{"formula": "BaCoN", "sg": "No. 63", "xc": "r2SCAN", "crystal density [g cm⁻³]": 5.42, "energy relative to competing phases [meV per atom]": 29, "E_coh per atom [eV atom⁻¹]": 4.38}
{"formula": "Cs₃Cu₆O₈", "sg": "No. 10", "xc": "r2SCAN", "E_form [eV atom⁻¹]": -0.92}
{"formula": "Li₃Si", "sg": "No. 225", "xc": "PBE", "V/N [Å^3/atom]": 14.5}
{"formula": "Er₃O₄Br", "sg": "No. 63", "xc": "PBE", "V/N [Å^3/atom]": 17.0}
{"formula": "Cs3Bi2Cl9", "sg": "R3m", "lab value": "Cs3Bi2Cl9 (Pnma): density 3.848 g/cm³ (298 K)", "xc": "r2SCAN+rVV10", "crystal density [g cm⁻³]": 4.18, "energy relative to competing phases [meV per atom]": 7, "E_coh per atom [eV atom⁻¹]": 3.16}
{"formula": "SbCN₃", "sg": "No. 167", "xc": "PBE0", "V/N [Å^3/atom]": 9.5}
{"formula": "ScNiAl", "sg": "No. 62", "xc": "r2SCAN", "V/N [Å^3/atom]": 15.8}
{"formula": "ordered CrI₁.₅Cl₁.₅", "sg": "No. 1", "xc": "HSE06", "calculated bandgap energy [eV]": 2.14}
{"formula": "sodium sulphide (Na₂S)", "sg": "No. 189", "case": "compare: structure", "lab value": "Na2S (Fm-3m): volume 23.39 Å³/atom (diffraction), formation enthalpy -365 kJ/mol (298 K, thermochemical tables)", "xc": "LDA", "V_LDA [Å^3/atom]": 19.72, "LDA-calculated formation enthalpy ΔHf at 0 K [eV atom⁻¹]": -1.090}
{"formula": "Ta₂OsB₂", "sg": "No. 65", "xc": "PBE", "V/N [Å^3/atom]": 12.0}
{"formula": "TiWBr₆", "sg": "No. 84", "xc": "r2SCAN+U", "remark": "the magnetic order is undecided", "maximum local magnetic moment [Bohr magnetons]": 2.05, "saturation magnetization [T]": 0.17, "energy change from FM to the most stable non-FM ordering [meV per magnetic atom]": 0.0}
{"formula": "Cs3W2Cl9", "sg": "R3m", "xc": "r2SCAN+U", "maximum local magnetic moment [Bohr magnetons]": 1.81, "saturation magnetization [T]": 0.00, "energy change from FM to the most stable non-FM ordering [meV per magnetic atom]": -85}